Within LDA, α-LiFeO2-type lithium indate is found to have a computed band gap of 1.87 eV. As measured, LiInO2 (I41/amd) has an optical gap of 4.0 eV (from a Tauc plot, at an unstated temperature, by diffuse reflectance, on a powder).